crystal & space group & case & method & remark & result & experiment \\
\hline
C1 Mg1 Ni1 Rh2 & P4/mmm & - & MACE-MPA-0 (machine-learned potential) & - & elastic constant C44 54.21 GPa; Poisson's ratio (Hill average) 0.317; longitudinal speed of sound in a polycrystal 5.748 km/s; transverse speed of sound in a polycrystal 2.979 km/s; elastic Debye temperature 428.3 K & - \\
Y2NBr3 & C2/m & - & r2SCAN & - & density 4.436 g/cm³; mean distance to the nearest neighbour 2.587 Å; lattice constant a 17.62 Å; lattice constant b 3.866 Å; lattice constant c 11.38 Å; β of the conventional cell 123.5 ° & - \\
A15 Mo3Sn & Pm-3n & - & LDA & - & density of states within about 0.4 eV of the Fermi level 0.563 states/eV per atom & - \\
Cl6 Cu2 Te1 & R-3 & - & LDA & - & volume 21.9 Å³/atom & - \\
Ag3 Ir2 & R-3m & - & HSE06 & - & theoretical band gap 0.00 eV & - \\
Mg2C3 & C2/m & -1.5% biaxial strain in the (100) plane & r2SCAN & - & energy relative to the unstrained cell 2.329 meV/atom; mean in-plane stress, positive in tension -2.362 GPa & - \\
Na2TlInCl4 & P2/m & - & revM06 & - & theoretical smallest direct gap 5.178 eV & - \\
Al1 Cu1 Pt2 & Pmmm & - & PBEsol & - & bulk modulus 221 GPa & - \\
Al2 In2 N1 P3 & Amm2 & -3% (001) biaxial strain & MACE-MPA-0+D3(BJ) (machine-learned potential) & - & lowest optical phonon at the zone centre (negative if imaginary) 49.54 cm⁻¹ & - \\
vanadium phosphide & P-6m2 & - & RPA@r2SCAN & - & energy relative to the NiAs type structure 21.83 meV/atom & - \\
Br4 Cs2 O2 Os1 & C2/m & - & r2SCAN & - & hole mass (harmonic mean over directions) 2.792 m_e & - \\
copper aluminum diselenide & P42/m & +1.5% (001) biaxial strain & MACE-MPA-0 (machine-learned potential) & - & volume 27.8 Å³/atom & unstrained CuAlSe2 (I-42d): volume = 21.54 Å³/atom (diffraction) \\
C2 P1 Si1 V4 & P-6m2 & - & HSE06 & - & volume 10.8 Å³/atom & - \\
Br2 Cl2 Cs2 Zn1 & I4/mmm & - & r2SCAN & - & lowest optical phonon at the zone centre (negative if imaginary) -79.98 cm⁻¹; mean electronic relative permittivity 2.998; long-wavelength refractive index (mean over directions) 1.732; birefringence (extraordinary less ordinary index) -0.019 & - \\
molybdenum triselenide & P6322 & - & SCAN & doubtful: the cell's symmetry or starting geometry may have kept it from a lower structure & density of states within about 0.2 eV of the Fermi level 0.649 states/eV per atom & - \\
Cd1 Cl6 Rh1 Tl1 & P312 & +0.5% (10-10) biaxial strain & r2SCAN & - & theoretical smallest direct gap 2.110 eV & - \\
Mo1 Ta4 & R-3m & - & PBEsol+DMFT & - & largest lasting moment of a d shell in the paramagnet 0.038 μB; largest instantaneous moment of a d shell 1.718 μB; mass enhancement of the quasiparticles 1.015 & - \\
Ga1 Ge2 Zr1 & I4/mmm & - & r2SCAN & - & lowest optical phonon at the zone centre (negative if imaginary) 80.19 cm⁻¹ & - \\
RuPtNiAl3 & P4mm & - & PBEsol & - & resistivity times mean free path, ρλ (in the basal plane) 10.01 10⁻¹⁶ Ω m²; resistivity times mean free path, ρλ (along c) 32.22 10⁻¹⁶ Ω m²; Poisson's ratio (Hill average) 0.302; longitudinal speed of sound in a polycrystal 5.863 km/s; transverse speed of sound in a polycrystal 3.122 km/s; elastic Debye temperature 440.9 K & - \\
Cd1 Se1 Te2 Zn2 & P2 & +2.4% [010] uniaxial strain & HSE06 & - & lattice constant a 4.152 Å; lattice constant b 9.990 Å; lattice constant c 4.281 Å; density 6.108 g/cm³; mean distance to the nearest neighbour 2.646 Å; shortest distance from Te to its first shell of neighbours 2.675 Å & - \\
Al1 Au1 S2 & R-3m & - & r2SCAN+D4 & - & mean electron effective mass 0.32 m_e & - \\
At2 Ba1 H2 Mg1 O2 & Cm & - & rMGGAC & - & theoretical smallest direct gap 3.686 eV & - \\
ScZnGaGe & Pmmm & - & SCAN & - & density of states within about 0.2 eV of the Fermi level 0.390 states/eV per atom; mean Fermi velocity 6.847 10⁵ m/s & - \\
In3Al3P2As4 & P3m1 & - & HSE06 & - & volume 24.7 Å³/atom & - \\